Calculations on tetragonal silver difluoride (I4/mcm) with DFT-PBEsol (remark: doubtful: the gap is so narrow that the bands may be crossed or inverted) yield a calculated smallest direct gap of 0.156 eV. Experiment gives AgF2 (alpha-AgF2, Pbca) a band gap of 2.2 eV (ceramic, spectroscopic ellipsometry). With hybrid DFT (HSE06), we obtain for tetragonal Rb2Hg2SnI4(101) surface (I4/mmm) (6.3 Å film) a calculated smallest direct gap of 1.749 eV. Calculations on a (001) film of lutetium orthovanadate (about 8 Å thick (on the ordered crystal's own axes), with S for the outermost O) with HSE12s yield a calculated smallest direct gap of 1.982 eV. Calculations on a sheet of Ga2TeSe (C2/m) (3 layers) with HSE06+D3(BJ) yield a calculated smallest direct gap of 1.584 eV and a hole mass (harmonic mean over directions) of 2.849 m_e. In experiments on GaTe0.5Se0.5 (alloy, monoclinic, C2/m), the band gap is 1.8 eV (nanostructure, photoluminescence). Calculations on a sheet of triclinic PtTeCl2 (P-1) (4 layers) with hybrid DFT (HSE06) yield a calculated smallest direct gap of 1.998 eV. Calculations on wurtzite gallium(III) phosphide(11-20) surface (5.7 Å film) with DFT (LDA) yield a calculated smallest direct gap of 1.382 eV. In experiments on GaP (P63mc), the band gap is 2.19 eV (nanostructure, film, 10 K, photoluminescence excitation). Calculations on the (0001) surface of Te (P3121) (6.0 Å film) with hybrid DFT (HSE06) yield a calculated smallest direct gap of 1.159 eV. Experimentally, bulk Te (P3121) has a band gap of 0.34 eV (300 K). Calculations on tetragonal InGa4Sb5(100) surface (I-4) (9.8 Å film) with hybrid DFT (HSE06) yield a calculated smallest direct gap of 1.247 eV. With HISS, we obtain for tetragonal tripotassium vanadate (I-42m) a calculated smallest direct gap of 5.995 eV. Calculations on triclinic PdSeI2(010) surface (P-1) (12.7 Å film) with hybrid DFT (HSE06) yield a calculated smallest direct gap of 0.865 eV. Calculations on tetragonal In2AlPSb2 (I-4m2) with HISS+SOC yield a calculated smallest direct gap of 1.012 eV. With HISS, we obtain for the (10-10) surface of CsInBr3 (R-3) (7.0 Å film) a calculated smallest direct gap of 2.295 eV. With DFT (r2SCAN), we obtain for the (11-20) surface of Pb2CdSTe2 (P-3m1) (6.5 Å film) a calculated smallest direct gap of 0.964 eV. With HSE12, we obtain for monoclinic Cs2BaI4 (C2/m) a calculated smallest direct gap of 4.912 eV and a hole mass (harmonic mean over directions) of 0.939 m_e. Calculations on a sheet of monoclinic InGaSSe (Cm) (1 layer) with r²SCAN+D3(BJ) yield a calculated smallest direct gap of 2.727 eV. With hybrid DFT (HSE06), we obtain for a (010) film of dicopper tin trisulfide (about 11 Å thick (on the ordered crystal's own axes), with Se for the outermost S) a calculated smallest direct gap of 0.818 eV. With HISS, we obtain for orthorhombic CsRbAuP(010) surface (Ama2) (19.0 Å film) (remark: doubtful: the gap is so narrow that the bands may be crossed or inverted) a calculated smallest direct gap of 0.062 eV. With hybrid DFT (HSE06), we obtain for tetragonal Cd5SSe4(100) surface (I-4) (9.5 Å film) a calculated smallest direct gap of 1.672 eV. Calculations on a (001) film of MgAs2 (about 8 Å thick, with Bi for the outermost As) with HISS yield a calculated smallest direct gap of 1.827 eV. Calculations on trigonal SrMg2F6(11-20) surface (P-31m) (10.5 Å film) with HSE12 yield a calculated smallest direct gap of 8.788 eV. Calculations on orthorhombic Ag2ZnSiS4(010) surface (Pmn21) (13.8 Å film) with DFT (r2SCAN) yield a calculated smallest direct gap of 2.072 eV. Experimentally, bulk Ag2ZnSiS4 (Pc) has an optical gap of 3.28 eV (at an unstated temperature, by diffuse reflectance spectroscopy). Calculations on orthorhombic GeSi3(100) surface (Pmmn) (7.8 Å film, hydrogen-capped) with HISS yield a calculated smallest direct gap of 2.163 eV. With DFT-PBEsol, we obtain for monoclinic LiAuS2(010) surface (C2/m) (12.4 Å film) a calculated smallest direct gap of 0.235 eV. With DFT (LDA), we obtain for monoclinic SrZn2F6(010) surface (C2/m) (8.0 Å film) a calculated smallest direct gap of 4.967 eV. Calculations on the (001) surface of Ba2NbN3 (C2/c) (19.7 Å film) with hybrid DFT (HSE06) yield a calculated smallest direct gap of 2.884 eV. Calculations on the (100) surface of CsSrCl3 (P4/mbm) (3.9 Å film) with MS1 yield a calculated smallest direct gap of 4.829 eV. With hybrid DFT (HSE06), we obtain for monoclinic Cu2ZnSnSeTe3(010) surface (Cm) (12.7 Å film) a calculated smallest direct gap of 1.104 eV. Calculations on Th2S2SeH2 (R-3m) with HSE06+D3(BJ) yield a calculated smallest direct gap of 3.585 eV. Calculations on orthorhombic BeZnSe2 (Pmc21) with hybrid DFT (HSE06) yield a calculated smallest direct gap of 3.415 eV. Calculations on tetragonal MgCd2Hg2Se5 (I-4m2) with DFT-PBEsol (remark: doubtful: the gap is so narrow that the bands may be crossed or inverted) yield a calculated smallest direct gap of 0.081 eV. With DFT-PBEsol, we obtain for trigonal TlCdSbCl6 (P312) a calculated smallest direct gap of 2.990 eV. Calculations on rhombohedral MgCdHg3S5(11-20) surface (R3m) (6.2 Å film) with HSEsol yield a calculated smallest direct gap of 2.198 eV.